Experiment gives unstrained SrSb2O6 (P-31m) a volume of 14.35 Å³/atom (294 K, diffraction). PET-OMat-S (machine-learned potential) predicts that rosiaite-type strontium metaantimonate (-2% axial strain in the [0001] direction) has a cell volume per atom of 14.9 Å3/atom.

In experiments on SnP3 (R-3m), the volume is 20.65 Å³/atom (diffraction). DFT (r2SCAN) predicts that rhombohedral tin triphosphide (SnP3) (R-3m) has a cell volume per atom of 21.3 Å3/atom.

rev-vdW-DF2 predicts that tetragonal In3PAs2 (I-4m2) has a cell volume per atom of 28.6 Å3/atom.

DFT (PBE) gives orthorhombic SnTiSi2O8 (Immm) a cell volume per atom of 9.8 Å3/atom.